Compound & Symmetry & System & Functional & Remark & Result & experimental value \\
\hline
Ca$_{3}$IrC$_{4}$ & C2/m & - & HSEsol & - & density of states within about 0.2 eV of the Fermi energy 0.169 states/eV per atom & - \\
Ag$_{2}$HgGeSe$_{3}$Te & Cm & - & HSE06 & - & computed bandgap energy 0.46 eV & - \\
Ba$_{3}$Mg$_{2}$As$_{4}$ & C2/m & - & PET-OMAD-S+D3(BJ) (machine-learned potential) & without LO-TO splitting & highest phonon wavenumber at q = 0 (without LO–TO splitting) 271 cm⁻¹ & - \\
tetrafluoroethylene (C$_{2}$F$_{4}$) & P2$_{1}$/c & at p = 4 GPa & r2SCAN+D3(BJ) & without LO-TO splitting & highest phonon wavenumber at q = 0 (without LO–TO splitting) 1935 cm⁻¹ & - \\
RaIn$_{2}$Br$_{6}$ & R3 & - & r2SCAN+D3(BJ) & - & frequency of the lowest Γ-point optical mode (negative values denote imaginary frequencies) 21.85 cm⁻¹ & - \\
Pd5Pt & Cmmm & - & HSE06 & - & cell volume per atom 14.9 Å3/atom & - \\
ScGaAl$_{2}$N$_{4}$ & P-42m & - & PBEsol & - & frequency of the lowest Γ-point optical mode (negative values denote imaginary frequencies) 206.5 cm⁻¹; average ε$_{∞}$ 5.708; orientationally averaged refractive index in the long-wavelength limit 2.389; optical birefringence (extraordinary minus ordinary) 0.015 & - \\
scandium(III) selenide (Sc$_{2}$Se$_{3}$) & R-3c & - & AM05 & - & effective mass of electrons 1.08 m_e & - \\
copper metavanadate (CuV$_{2}$O$_{6}$) & P-1 & -1% strain applied along the [001] axis & WC & - & magnetic moment 0.11 μB/atom & - \\
K2SrSnTe4 & I-42m & -0.75% uniaxial strain along [100] & GLLB-SC & - & computed minimum direct band gap 1.945 eV & - \\
strontium arsenide (Sr$_{3}$As$_{2}$) & P-3m1 & - & PBEsol & - & bulk modulus K 36 GPa & - \\
Zr$_{3}$Ti$_{3}$Ge$_{2}$As & P-62m & biaxial ε$_{∥}$ = +1%, (0001) plane & PET-MAD-S 1.6 (machine-learned potential) & without LO-TO splitting & highest phonon wavenumber at q = 0 (without LO–TO splitting) 282 cm⁻¹ & - \\
Cu2ZnGeTe3S & Cm & +3.6% uniaxial strain along [010] & PET-OMAD-S (machine-learned potential) & - & E(ε) − E(0) 6.550 meV per atom; axial stress under uniaxial loading (tensile positive) 2.338 GPa & - \\
InGa$_{4}$PBi$_{4}$ & R3m & - & PET-OMat-S (machine-learned potential) & - & ΔE$_{f}$ 0.05 eV per atom & - \\
CsRbBi$_{2}$S$_{4}$ & C2 & - & r²SCAN & - & cell volume per atom 36.1 Å3/atom & - \\
Li$_{2}$TlI$_{3}$ & P-4m2 & - & SCAN & - & effective mass of electrons 0.48 m_e & - \\
rutile GeO2 & P42/mnm & +1% uniaxial strain along [001] & AM05 & - & computed minimum direct band gap 1.547 eV & unstrained GeO2 (rutile, P42/mnm): band gap = 4.68 eV (10 K, optical absorption) \\
CrRh$_{4}$ & I4/m & - & PBEsol & - & frequency of the lowest Γ-point optical mode (negative values denote imaginary frequencies) 164.4 cm⁻¹ & - \\
NiAu$_{2}$In$_{4}$ & R-3m & - & SevenNet-0 (machine-learned potential) & - & frequency of the lowest Γ-point optical mode (negative values denote imaginary frequencies) 44.47 cm⁻¹ & - \\
ordered Bi$_{2}$Te$_{0.5}$Se$_{2.5}$ & Cm & - & rVV10 & - & frequency of the lowest Γ-point optical mode (negative values denote imaginary frequencies) 37.30 cm⁻¹ & - \\
TaNb2Mn & Immm & - & TM & - & cell volume per atom 16.0 Å3/atom & - \\
NOF & P212121 & at 4.5 GPa & rVV10 & - & cell volume per atom 11.0 Å3/atom & - \\
ReVS3Te & P3m1 & - & rVV10 & - & cell volume per atom 20.3 Å3/atom & - \\
SrAuSF & P4/nmm & - & BEEF-vdW & without LO-TO splitting & highest phonon wavenumber at q = 0 (without LO–TO splitting) 291 cm⁻¹ & - \\